Simulation summary

We ran PET-OMAD-S (machine-learned potential) on arsenic replacing selenium (As(Se)) (site 5 of 5) in Pt3 S1 Se5 (space group Cm, monoclinic) (1 in 15) (remark: doubtful: it includes the strain energy of another functional's geometry) and found that its substitutional energy is 0.10 eV.
We ran LDA on a neutral titanium-site vacancy (V(Ti)) in Sb2 Ti1 (space group I4/mcm, tetragonal) (24-atom cell) and found that its density of electronic states g(E) within roughly 0.4 eV on either side of the Fermi level is 0.526 states/eV per atom.
When Co1 Fe1 Si2 (space group P21, monoclinic) is calculated with PBE, the cell volume per atom is 11.0 Å³ per atom.
When B2 NiAl (1 1 0) (10.2 Å film) is calculated with PBEsol (remark: doubtful: it includes the strain energy of another functional's geometry), the E_surf is 1.85 J m⁻².
When cubic Na3SbSe4 is calculated with PBE (remark: doubtful), the mean clamped-ion dielectric constant is 6.014 and the orientationally averaged refractive index in the long-wavelength limit is 2.452.
When the (110) surface of Sc4InN5 (space group C2/m) (12.1 Å film) is calculated with HSEsol, the theoretical minimum direct band gap is 1.728 eV.
When copper replacing iron (Cu(Fe)) (next to 8 Co) in Co4 Fe5 Ni1 (space group P4/mmm, tetragonal) (20% Cu) is calculated with PBEsol, the density of electronic states g(E) within roughly 0.4 eV on either side of the Fermi level is 0.857 states/eV per atom, the degree of spin polarisation around EF is -53.70 %, the total magnetic moment per cell is 17.76 μB and the maximum atom-resolved spin moment is 2.690 μB.
When zinc replacing silver (Zn(Ag)) in Ag1 Au1 Sb1 (space group P4/nmm, tetragonal) (1 in 8) is calculated with LDA, the density of electronic states g(E) within roughly 0.4 eV on either side of the Fermi level is 0.296 states/eV per atom.
We ran LDA on Fe2 Ni3 (space group C2/m, monoclinic) and found that its cell volume per atom is 10.3 Å³ per atom.
We ran r²SCAN on Cs1 K2 Nb4 O12 Rb1 (space group I4/mmm, tetragonal) (remark: doubtful) and found that its mh* (harmonic average over directions) is 1.488 mₑ.
We ran SevenNet-l3i5 (machine-learned potential) on a neutral hydrogen-site vacancy (V(H)) (site 2 of 2) in H6 La1 O6 Y1 (space group P-6, hexagonal) (28-atom cell, from the pure elements) and found that its energy of formation is 2.52 eV.
We ran PBE on arsenic replacing phosphorus (As(P)) in ordered InP0.5Sb0.5 (space group R3m, rhombohedral) (1 in 7) and found that its density of electronic states g(E) within roughly 0.4 eV on either side of the Fermi level is 0.072 states/eV per atom.
When Cu3 Ir1 Pt2 (space group P3m1, trigonal) is calculated with PBE, the density of electronic states g(E) within roughly 0.4 eV on either side of the Fermi level is 0.802 states/eV per atom and the degree of spin polarisation around EF is -2.99 %.
We ran r²SCAN on a neutral nickel-site vacancy (V(Ni)) in C1 Ni1 O3 (space group R-3c, rhombohedral) (40-atom cell) and found that its theoretical max. energy gap near EF is 2.027 eV and its theoretical energy separation between the highest filled and lowest empty states is 0.038 eV.
We ran SevenNet-l3i5 (machine-learned potential) on Co1 Cu1 Ru2 (space group Pmmm, orthorhombic) (remark: without LO-TO splitting) and found that its highest Γ-point phonon frequency is 246 cm⁻¹.
When O1-CoO2 (space group P-3m1, trigonal) is calculated with PBE+D3(BJ) (remark: doubtful: the pseudopotential, basis or grid may have caused an error), the c-axis length is 4.347 Å, the density is 5.063 g/cc and the average interlayer distance d is 4.347 Å. In experiments on it, a = 2.82, c = 4.238 Å (X-ray powder diffraction).
When phosphorus replacing oxygen (P(O)) (3-fold site) in Ga1 In1 O3 (space group P63/mmc, hexagonal) (1 in 18) is calculated with MACE-MPA-0 (machine-learned potential), the substitutional energy is 5.02 eV.
We ran PBE on hcp Sr (10-10) (3.6 Å film) and found that its WF is 2.60 eV. When Sr (phase not stated) is measured, the work function is 2.59 eV (polycrystal, less well substantiated, thermionic).
We ran PBE+D3(BJ) on a sheet of WReSe4 (space group Cm) (3 layers) and found that its nearest-neighbor distance averaged over all atoms is 2.515 Å, its z_max − z_min of the atomic positions is 16.47 Å and its average interlayer distance d is 6.434 Å.
When gallium replacing silicon (Ga(Si)) in C3 Pb1 Si2 (space group Imm2, orthorhombic) (1 in 10) is calculated with PBE, the length of lattice vector a is 3.261 Å, the lattice parameter b is 9.972 Å, the c-axis length is 4.755 Å, the mean distance between the dopant and its 4 nearest neighbours is 2.045 Å and the relative change in volume per atom is 1.398 %.
We ran WC on Ba1 Mg1 Si1 (1 0 0) (space group P4/nmm, tetragonal) (4.6 Å film) (remark: doubtful: it includes the strain energy of another functional's geometry) and found that its E_surf is 0.61 J m⁻².
When a sheet of ScAsSe2Te (space group R3m) (1 layer) is calculated with optB88-vdW (remark: doubtful), the CBM depth below vacuum is 5.33 eV.
When carbon replacing nitrogen (C(N)) (next to 3 Al and 1 Ga) in ordered Ga0.5Al0.5N (space group P3m1, trigonal) (1 in 18) is calculated with SevenNet-0+D3(BJ) (machine-learned potential), the substitutional energy is 3.80 eV.
When bismuth replacing tin (Bi(Sn)) in ordered Si0.5Ge0.25Sn0.25 (space group P3m1, trigonal) (1 in 9) is calculated with rSCAN (remark: doubtful: it includes the strain energy of another functional's geometry), the substitutional energy is 1.08 eV.